With r2SCAN, we obtain for Ba2Cu7Se6 in Amm2 a formation energy from the elements of -0.75 eV/atom.

With r2SCAN+rVV10, we obtain for BeCN2 in #36 a formation energy from the elements of -0.65 eV/atom.

Calculations on antiperovskite La3InC with PBE yield a formation energy from the elements of -0.32 eV/atom.

Calculations on PbHfF8 in Amm2 with r2SCAN+rVV10 yield a formation energy from the elements of -3.08 eV/atom.

With r2SCAN+rVV10, we obtain for Li2SnPoO6 in R3 a formation energy from the elements of -1.58 eV/atom.

Calculations on CsMgPt5Bi2 in #38 with r2SCAN+rVV10 yield a formation energy from the elements of -0.45 eV/atom.

Calculations on chalcopyrite AgInSe2 in I-42d with r2SCAN+rVV10 yield a formation energy from the elements of -0.50 eV/atom. As measured, it has a formation enthalpy of -241.8 kJ/mol.

Calculations on D011 NiAl3 with r2SCAN yield a formation energy from the elements of -0.41 eV/atom. Experimentally, it has a formation enthalpy of -150.7 kJ/mol (ε).

With r2SCAN+rVV10, we obtain for AgCd4 in #164 a formation energy from the elements of 0.00 eV/atom.

With r2SCAN+rVV10, we obtain for HgCd2F6 in #164 a formation energy from the elements of -2.23 eV/atom.

With r2SCAN+rVV10, we obtain for TlLaTe2 in #166 a formation energy from the elements of -1.32 eV/atom.

With r2SCAN, we obtain for CaY2O4 in Fd-3m a formation energy from the elements of -3.63 eV/atom.

With r2SCAN+rVV10, we obtain for KLi5O3 in P4/nmm a formation energy from the elements of -1.85 eV/atom.

Calculations on rock-salt CaO in Fm-3m with r2SCAN yield a formation energy from the elements of -3.22 eV/atom. Experiment gives it a formation enthalpy of -634.9 kJ/mol (cubic, 298 K).

With r2SCAN, we obtain for KLaF4 in #123 a formation energy from the elements of -4.01 eV/atom.

With r2SCAN+rVV10, we obtain for La4InTe3 in #221 a formation energy from the elements of -1.56 eV/atom.

Calculations on Ta7Mo2Hg in #129 with r2SCAN+rVV10 yield a formation energy from the elements of -0.03 eV/atom.

Calculations on BaTiF6 in #166 with LDA yield a formation energy from the elements of -3.91 eV/atom.

Calculations on La2Cu10H in #38 (spin-restricted) with r2SCAN yield a formation energy from the elements of -0.14 eV/atom.

With r2SCAN+rVV10, we obtain for Mo3Se2Br2 in #2 a formation energy from the elements of -0.66 eV/atom.

With r2SCAN+rVV10, we obtain for LiAgO2 in #67 a formation energy from the elements of -0.89 eV/atom.

Calculations on PbZn4Sn3O12 in #161 with r2SCAN+rVV10 yield a formation energy from the elements of -1.67 eV/atom.

Calculations on Ce2NiCu in #225 with r2SCAN yield a formation energy from the elements of -0.08 eV/atom.

With r2SCAN, we obtain for PdGa in Pm-3m a formation energy from the elements of -0.56 eV/atom. Measurements on PdGa (P213) find a formation enthalpy of -143.2 kJ/mol (powder, direct synthesis calorimetry).

Calculations on Ru2CuAl3 in #123 with LDA yield a formation energy from the elements of -0.58 eV/atom.

Calculations on O3-NaScO2 in #166 with r2SCAN yield a formation energy from the elements of -3.10 eV/atom.

Calculations on Ba2ErCu3 in #156 with PBEsol yield a formation energy from the elements of -0.05 eV/atom.

Calculations on Zr7Pd13 in #123 with r2SCAN yield a formation energy from the elements of -0.78 eV/atom.

With r2SCAN+rVV10, we obtain for SnGe2O6 in #136 a formation energy from the elements of -1.88 eV/atom.

Calculations on B1 TlCl with r2SCAN+rVV10 yield a formation energy from the elements of -1.18 eV/atom. Experiment gives TlCl (CsCl type, Pm-3m) a formation enthalpy of -1.06 eV/atom.

With r2SCAN, we obtain for LaCo3 in C2/m a formation energy from the elements of 0.06 eV/atom.

Calculations on Ni2Cu3Zn in #99 with r2SCAN yield a formation energy from the elements of -0.03 eV/atom.